When the silver tin antimonide Ag₂SnSb [Fm3̄m] is calculated with hybrid DFT (HSE06), the cell volume per atom is 22.7 A^3/atom.
We ran DFT (r2SCAN) on the zirconium scandium carbide Zr₄Sc₂C₃ [C2/m] and found that its cell volume per atom is 17.4 A^3/atom.
When the lead bismuth niobium oxide Pb₂BiNbO₆ [C2/m] is calculated with r2SCAN+rVV10, the cell volume per atom is 14.9 A^3/atom.
When LaYSbO2 [I4mm] is calculated with DFT (r2SCAN), the cell volume per atom is 21.3 A^3/atom.
When the Sc-Ni-Al compound ScNi₅Al₄ [P4/mmm] is calculated with DFT (PBEsol), the cell volume per atom is 12.4 A^3/atom.
When the lanthanum iron germanide LaFe₂Ge₂ [I4/mmm] is calculated with hybrid DFT (HSE06), the cell volume per atom is 17.0 A^3/atom.
Experiment gives AlAsO4 (P3121) a volume of 13.61 Å³/atom (173 K, diffraction). When AlAsO4 [P21] is calculated with DFT (r2SCAN), the cell volume per atom is 16.4 A^3/atom.
When Ti₂Pt₂Ni₂InAl [P4̄m2] is calculated with DFT (PBEsol), the cell volume per atom is 14.5 A^3/atom.
When the rubidium potassium rhenium oxide RbK₂ReO₄ [I4̄] is calculated with hybrid DFT (HSE06), the cell volume per atom is 19.9 A^3/atom.
When the La-Pt compound LaPt [P6₃/mmc] is calculated with HSEsol, the cell volume per atom is 25.8 A^3/atom.
When Zr2Ta2SiGe [Cmcm] is calculated with HSE12s, the cell volume per atom is 18.3 A^3/atom.
When the Mg-Cu-Zn compound Mg₄CuZn [I422] is calculated with PET-OMat-S (machine-learned potential), the cell volume per atom is 18.9 A^3/atom.
When the zirconium palladium nickel silicide ZrPdNiSi₂ [I4̄m2] is calculated with SevenNet-0 (machine-learned potential), the cell volume per atom is 15.0 A^3/atom.
When SrLuCo4Ge4 [Cmmm] is calculated with DFT (r2SCAN), the cell volume per atom is 16.0 A^3/atom.
When the gallium aluminum telluride Ga₂AlTe₃ [C2/m] (uniaxially strained by +2.4% along [010]) is calculated with rVV10, the cell volume per atom is 31.9 A^3/atom.
We ran DFT (r2SCAN) on the zinc titanium fluoride ZnTiF₆ [Fm3̄m] (ε_biax = +3% in the (001) plane) and found that its cell volume per atom is 15.3 A^3/atom.